When PtCo<sub>3</sub>Pd<sub>3</sub>Mn (P4mm, tetragonal) is calculated with PET-OMat-S (machine-learned potential), the single-crystal elastic constant C44 is 89.39 GPa, the Poisson's ratio from the Hill-averaged bulk and shear moduli is 0.295, the longitudinal sound velocity v<sub>l</sub> (polycrystalline) is 4.512 km s⁻¹, the transverse sound velocity v<sub>t</sub> of the polycrystalline aggregate is 2.433 km s⁻¹ and the elastic Debye temperature θ<sub>D</sub> is 338.6 K.

When In<sub>3</sub>Ru (P4<sub>2</sub>/mnm, tetragonal) ((110)-plane biaxial strain: +3%) is calculated with CAM-B3LYP, the calculated smallest direct gap is 3.158 eV.

When Fe5Ni7 (C2/m) is calculated with PET-OMat-S (machine-learned potential), the formation enthalpy is -0.04 eV/atom.

When In4AlSb2As3 (R3m) is calculated with SCAN (remark: doubtful: it includes the strain energy of another functional's geometry), the formation enthalpy is -0.26 eV/atom.

When titanium monocarbide (P-6m2, hexagonal) is calculated with PBEsol+SOC, the density of states N(E) averaged over approximately E<sub>F</sub> ± 0.2 eV is 0.216 states/eV per atom.

We ran DFT (PBEsol) on GaMnHf (I4mm, tetragonal) and found that its atomic volume is 15.0 Å³ per atom.

When C<sub>6</sub>H<sub>8</sub>I<sub>4</sub>Hg<sub>2</sub>N<sub>2</sub> (P-1, triclinic) is calculated with HSE06+D3(BJ) (remark: without LO-TO splitting), the highest phonon wavenumber at q = 0 (without LO–TO splitting) is 3186 1/cm.

When Ga4Sb3As7 (R3) (on the lattice of Ga4Al3As7) is calculated with r2SCAN meta-GGA, the density of states N(E) averaged over approximately E<sub>F</sub> ± 0.4 eV is 0.340 states/eV per atom.

When Sn<sub>2</sub>SeO<sub>5</sub> (P-42<sub>1</sub>c, tetragonal) (fixed Sn<sub>2</sub>SO<sub>5</sub> cell) is calculated with DFT (PBEsol), the calculated smallest direct gap is 2.374 eV.

We ran DFT (PBEsol) on Ba3NiNb2O9 (P-3m1) and found that its formation enthalpy is -2.78 eV/atom.

When CuY (Cmcm, orthorhombic) is calculated with DFT (PBEsol), the compression modulus is 73 GPa. Experiment gives CuY (Pm-3m) a bulk modulus of 70.1 GPa (single crystal, from measured single-crystal elastic constants).

When C10H7F2N3O (P-1) (at 1.5 GPa) is calculated with HSE06+D3, the calculated smallest direct gap is 4.213 eV.

When GaBPAs (R3m, rhombohedral) ((0001)-plane biaxial strain: -1.2%) is calculated with HSE06 hybrid DFT, the atomic volume is 16.5 Å³ per atom.

We ran HSE06 hybrid DFT on GaNi<sub>6</sub>Ta (P4/mmm, tetragonal) and found that its calculated E<sub>g</sub> is 0.00 eV.

We ran DFT (PBEsol) on CoRh<sub>5</sub> (P-3m1, trigonal) (biaxially strained by +1% in the (0001) plane, cell otherwise fixed) (remark: doubtful) and found that its magnetocrystalline anisotropy energy (positive for an easy axis) is 0.022 meV atom⁻¹.

We ran BEEF-vdW on Pt2Se3 (R-3m) (-1% biaxial strain in the (0001) plane) and found that its atomic volume is 21.8 Å³ per atom.